Benchmark for cubic Tl2SiF6 (Fm-3m)

Density
- expt.: 5.72 g/cm³
- calculated, DFT (PBE): 5.58 g/cm³
- calculated, hybrid DFT (HSE06): 5.66 g/cm³

Highest zone-center phonon (calculated without LO-TO splitting)
- expt.: 690 cm⁻¹ (powder, ATR infrared spectroscopy)
- calculated, hybrid DFT (HSE06): 720 cm⁻¹
- calculated, DFT (PBEsol): 704.1 cm⁻¹
- calculated, DFT (r2SCAN): 721 cm⁻¹

Lattice constant a
- expt.: 8.568 Å (298 K, X-ray powder diffraction)
- expt.: 8.58 Å
- calculated, hybrid DFT (HSE06): 8.626 Å